Simulation summary

monoclinic Ba2Bi2O5 (P2_1/c), at 3 GPa by DFT (r2SCAN) => unit cell dimension a 7.248 Å, cell length b 7.528 Å, c 5.970 Å, ρ_calc 8.004 g/cm³, average nearest-neighbour interatomic distance 2.200 Å, distance from oxygen to the closest atom in its first coordination shell 2.066 Å; vs experiment: Ba2Bi2O5 (P21/c): a = 7.341, b = 7.579, c = 6.072 Å (synchrotron X-ray and neutron powder diffraction, on the paper's own axes)
Ga4Al3P4As3 (Imm2) by hybrid DFT (HSE06) => theoretical bandgap 1.83 eV
tetragonal TaMnPd2 (I4/mmm) by PET-OMat-S (machine-learned potential) (remark: not the ground state) => lowest optical phonon frequency at Γ (imaginary shown as negative) 122.6 1/cm
HfZrSnS6 (P3m1) by TPSS (remark: doubtful: it includes the strain energy of another functional's geometry) => heat of formation -0.91 eV/atom
monoclinic LaCN2Cl (P2_1/m) by DFT (PBEsol) => lowest optical phonon frequency at Γ (imaginary shown as negative) 75.90 1/cm, direction-averaged optical dielectric constant 4.896, orientationally averaged refractive index in the long-wavelength limit 2.213
Ni7GaAs2 (I4/mmm), -1% biaxial strain in the (001) plane by mBEEF => D(E) averaged from about 0.2 eV below to about 0.2 eV above EF 0.413 states/eV per atom
β-Li3TaO4 (C2/c), -1% uniaxial strain along [001] by DFT (r2SCAN) => me* 1.59 m0
cubic HfSiO4 (F-43m), -2.4% uniaxial strain along [110] by GW (G₀W₀@PBE) => theoretical bandgap 7.01 eV; vs experiment: unstrained HfSiO4 (amorphous): band gap 6.0 eV
cubic Sr2NiTaO6 (Fm-3m) by DFT (PBEsol) (remark: doubtful: two programs disagree under PBEsol) => imaginary part of the refractive index at 589 nm 0.398, imaginary part of the refractive index at 193 nm 1.018
orthorhombic In3GaSn4 (Cmmm) by r²SCAN-L (remark: doubtful: it includes the strain energy of another functional's geometry) => heat of formation 0.12 eV/atom
orthorhombic InAlN2 (Pmc2_1) by DFT (r2SCAN) => theoretical bandgap 1.80 eV; vs experiment: Al0.5In0.5N (alloy, wurtzite, P63mc): optical gap 2.56 eV (film, sputtered on sapphire, degenerate n-type 10^20-10^21 cm-3, Burstein-Moss shifted)
6H-ZnS (P6_3mc) by hybrid DFT (HSE06) => theoretical direct band gap 3.334 eV; vs experiment: band gap 3.84 eV (6H)
Cs2MgSnTe4 (I-42m) by DFT (PBEsol) => me* 0.41 m0
Cu2MoO4 (C2/c) by PBEsol+DMFT => maximum PM-phase persistent d-shell moment 0.036 Bohr magnetons, largest instantaneous d-shell magnetic moment 1.583 Bohr magnetons
A-site-ordered perovskite YV4Cu3O12 by mTASK => net magnetization 0.10 μ_B/atom
HgAlBr4 (P-1) by rev-vdW-DF2 => theoretical direct band gap 2.262 eV
orthorhombic TiTaCo2Al4 (Pmm2), +1.5% biaxial strain in the (010) plane, other dimensions held by DFT (r2SCAN) => average nearest-neighbour interatomic distance 2.528 Å, distance from aluminum to the closest atom in its first coordination shell 2.443 Å, maximum distance from Al to its first-shell neighbors 3.026 Å
tetragonal RuCo4Cu4 (I4/mmm) by r²SCAN+rVV10 (remark: doubtful: it includes the strain energy of another functional's geometry) => heat of formation 0.18 eV/atom
tetragonal HgZn4S3Se2 (I-4m2) by DFT (PBEsol) => me* 0.10 m0
Hf2CSe MAX phase by PET-MAD-S 1.6 (machine-learned potential) => Hill-averaged shear modulus GH 120.6 GPa, Young's modulus (Voigt–Reuss–Hill average) 287.0 GPa, C11 294.1 GPa, C12 69.43 GPa, C13 84.69 GPa, C33 324.0 GPa
tetragonal RhCo3Ag3Cu (P-4m2), -1.5% biaxial strain in the (110) plane by DFT (PBEsol) => strain perpendicular to the (110) plane 1.606 %
rhombohedral SnSi3O6 (R3), R3 order with 54% unlike pairs by r²SCAN+rVV10 => unit cell dimension a 4.602 Å, c 19.44 Å, ρ_calc 4.178 g/cm³, average nearest-neighbour interatomic distance 1.796 Å
cubic MgNi2Al (Fm-3m) by MACE-MPA-0 (machine-learned potential) => cell volume per atom 13.0 Å3/atom
rhombohedral GaN (R3m) by MVS => directional harmonic mean hole mass ⟨1/mh*⟩⁻¹ 0.453 m0; vs experiment: GaN (hexagonal, P63mc): hole mass 0.8 m_e (300 K)
monoclinic C14H24N2NiO15P4 (C2/c), at 1 GPa by hybrid DFT (HSE06) => net magnetization 0.03 μ_B/atom
orthorhombic Pd2PtNi5 (Cmmm) by PET-OMat-S (machine-learned potential) => heat of formation 0.00 eV/atom
Sn2Zr2S7Se (P3m1) by HSE06+D3(BJ) => energy at which optical absorption first reaches 10 per micrometre 2.390 eV, reflectivity at 589 nm 29.71 %, refractive index at 589 nm 3.393, imaginary part of the refractive index at 589 nm 0.103, refractive index at 193 nm 2.701, imaginary part of the refractive index at 193 nm 2.124
monoclinic RbSeO2F (P2_1/m), +1.6% biaxial strain in the (001) plane by TASK => theoretical direct band gap 4.825 eV
Co4MgIn3 (P4/mmm) by r²SCAN+rVV10 => D(E) averaged from about 0.2 eV below to about 0.2 eV above EF 0.454 states/eV per atom
tetragonal In2Sc3Ga2P7 (I4mm) by DFT (PBEsol) => D(E) averaged from about 0.4 eV below to about 0.4 eV above EF 0.345 states/eV per atom
trigonal Ni2Ag2In5Bi (P3m1), +1.5% biaxial strain in the (0001) plane by AM05 (remark: doubtful) => D(E) averaged from about 0.2 eV below to about 0.2 eV above EF 0.478 states/eV per atom
rhombohedral COTe (R3m) by HSE06+D3(BJ) => theoretical bandgap 3.61 eV